Calculated properties

Compound & Space group & Case & Method & Atomic volume [A^3/atom] & experiment \\
\hline
tetragonal GaAgS$_{2}$ & - & +3% uniaxial deformation along [100] & PBEsol & 21.0 & unstrained GaAgS2 (I-42d): volume 21.30 Å³/atom (diffraction) \\
NaBiTi2O6 & P4mm & - & HISS & 12.5 & - \\
Zr$_{2}$BaSrO$_{6}$ & P4/mmm & - & PBEsol & 14.4 & - \\
VRbCl$_{6}$ & C2/m & - & HSE06 & 31.6 & - \\
Al$_{4}$Cu$_{2}$Co & C2/m & +2% equibiaxial strain in (001) & HSE06 & 13.7 & - \\
CrNb$_{11}$ & Cmmm & - & r2SCAN & 17.5 & - \\
In$_{3}$MgBa & I-4m2 & -1.5% uniaxial deformation along [100] & r2SCAN & 29.2 & - \\
AuNaS$_{2}$ & C2/m & - & r2SCAN & 22.7 & - \\
NbW$_{5}$ & P4/mmm & - & PBEsol & 16.0 & - \\
Mg2Ni10As3P & C2 & - & HSE06 & 12.9 & - \\
SnNi$_{2}$La$_{2}$SiN$_{2}$ & P4mm & - & AM05 & 16.3 & - \\
Zn$_{2}$CoY$_{3}$ & P4/mmm & - & LDA & 19.6 & - \\